DFT results

compound	space group	system	expt.	method	remark	result
fluorite-type magnesium fluoride	-	-2% uniaxial deformation along [110]	unstrained MgF2 (P42/mnm): optical gap 11.8 eV (single crystal)	GW (G₀W₀@PBE)	-	calculated smallest direct gap 10.68 eV
rhombohedral Ga5AlN6	R3	-	-	DFT-PBE	-	volume 11.6 Å³/atom
CsCl-type platinum manganese	-	-	-	DFT-PBEsol	not the ground state	net moment 2.18 μB/atom
rhombohedral lead metaniobate	R3	+0.5% (0001) biaxial strain	-	DFT-r2SCAN	-	calculated band gap 2.97 eV
HfWN2	P-6	-	-	SevenNet-l3i5 (machine-learned potential)	-	lowest optical phonon at the zone centre (negative if imaginary) 67.68 cm⁻¹
carbon	-	sheet, uniaxial ΔL/L0 = +2% along the in-plane direction orthogonal to a shortest lattice vector	-	AM05	doubtful; without LO-TO splitting	top optical phonon 1564 cm-1
rhombohedral scandium oxide	R-3c	-1% uniaxial deformation along [1-100]	unstrained Sc2O3 (Ia-3): highest zone-centre phonon 669 cm⁻¹ (powder, Raman)	DFT-r2SCAN	without LO-TO splitting	top optical phonon 653 cm-1
hexagonal tungsten mononitride	P63/mmc	-	-	DFT-PBE	-	density of states within about 0.2 eV of the Fermi level 0.408 states/eV per atom; mean Fermi velocity 7.953 10⁵ m/s; energy relative to the WC type structure -102.0 meV/atom
orthorhombic AlB2N3	Cmcm	at 4 gigapascals	-	revTPSS	-	calculated band gap 2.70 eV
Zn4SSe3	Cm	-	-	DFT-PBE	doubtful: it includes the strain energy of another functional's geometry	energy of formation -0.72 eV/atom
trigonal LaBiIn2O6	P-3m1	-2.4% (0001) biaxial strain	-	PBE+D3	-	volume 15.4 Å³/atom
monoclinic Ca4SnPbO8	P2/m	-3% (100) biaxial strain	-	DFT-r2SCAN	-	volume 12.9 Å³/atom
cubic ordered In0.25Ga0.75N	P-43m	-	-	PET-OMat-S (machine-learned potential)	-	lowest optical phonon at the zone centre (negative if imaginary) 147.2 cm⁻¹
CaCdHg6S8	P-42m	-	-	DFT-r2SCAN	-	mean electron mass 0.08 m_e
K2ClBr	P4/mmm	-	-	DFT (LDA)	-	calculated band gap 4.24 eV
monoclinic ordered In0.875Ga0.125As0.125Sb0.875	Cm	-	-	DFT-r2SCAN	-	volume 33.5 Å³/atom
B3 beryllium selenide	-	-	smallest direct gap 5.5 eV (zincblende, direct gap at zone centre)	GW (G₀W₀@PBE)	-	calculated smallest direct gap 5.832 eV
TiNbC2	R-3m	-	-	WC	-	density of states within about 0.2 eV of the Fermi level 0.315 states/eV per atom; mean Fermi velocity 6.206 10⁵ m/s
Na2FeCdAs2	P-4m2	spins alternating (100) planes	-	DFT-PBEsol	-	largest spin moment on one atom 2.844 μB; energy relative to the ferromagnetic start -3.43 meV per Fe atom
rhombohedral FeCoC2O6	R-3	-	-	SevenNet-l3i5 (machine-learned potential)	-	shear modulus (Hill average) 33.79 GPa; Young's modulus (Hill average) 92.12 GPa; elastic constant C11 195.2 GPa; elastic constant C12 118.6 GPa; elastic constant C13 75.03 GPa; elastic constant C33 127.4 GPa
PtSSe	-	sheet, in-plane εxx = εyy = -3%	-	DFT-PBEsol	-	energy relative to the unstrained cell 22.77 meV/atom; mean in-plane stress, positive in tension -3.308 N/m
rhombohedral IGZO	R3m	+2% (0001) biaxial strain	InGaZnO4 (amorphous): density 5.9 g/cm³ (film, X-ray reflectivity)	DFT-PBEsol	-	lattice constant a 3.384 Å; lattice constant c 25.29 Å; density 6.234 g/cm³; mean distance to the nearest neighbour 1.990 Å; shortest distance from Zn to its first shell of neighbours 1.976 Å; longest distance from Zn to its first shell of neighbours 2.017 Å
CuAsF4	Cmmm	at 9 GPa	-	DFT-PBEsol	-	lattice constant a 6.479 Å; lattice constant b 6.613 Å; lattice constant c 3.379 Å; density 4.920 g/cm³; mean distance to the nearest neighbour 1.991 Å; shortest distance from As to its first shell of neighbours 1.971 Å
wurtzite AlP	P63mc	-	-	GFN1-xTB (tight binding)	-	shear modulus (Hill average) 36.95 GPa; Young's modulus (Hill average) 93.94 GPa; elastic constant C11 122.4 GPa; elastic constant C12 48.03 GPa; elastic constant C13 33.59 GPa; elastic constant C33 140.3 GPa
rhombohedral ordered Cd0.5Zn0.5Sn0.5Ge0.5O3	R3	shear strain of +5.4% between the [0001] and [1-100] directions	-	DFT-PBEsol	-	mean distance to the nearest neighbour 1.969 Å; shortest distance from O to its first shell of neighbours 1.910 Å; longest distance from O to its first shell of neighbours 2.419 Å
trigonal HfSi5C6	P3m1	-	-	GFN1-xTB (tight binding)	doubtful: the cell is unstable against strain in DFT	elastic constant C44 2.73 GPa; Poisson's ratio (Hill average) 0.392
scheelite-type calcium molybdate	-	-	volume 12.98 Å³/atom (diffraction)	DFT (LDA)	-	volume 12.2 Å³/atom
MgFeV2O6	P1	-	-	DFT-r2SCAN	-	largest spin moment on one atom 3.990 μB
hexagonal AgAl	P-6m2	+1.6% uniaxial deformation along [0001]	-	SevenNet-0 (machine-learned potential)	-	energy relative to the unstrained cell 1.043 meV/atom; uniaxial stress, positive in tension 1.209 GPa
wurtzite AlAs	P63mc	-	AlAs (zincblende, F-43m): static permittivity 10.1 (298 K)	DFT-PBEsol	-	static permittivity 11.5
AsAl2BN4	Cm	at 6 GPa	-	DFT-r2SCAN	-	calculated band gap 1.07 eV
triclinic Mo6PbSe4S4	P-1	-0.5% (001) biaxial strain	-	WC	doubtful: the average over energy may be far from the value at the Fermi level itself, and can even change the other way	density of states within about 0.4 eV of the Fermi level 0.465 states/eV per atom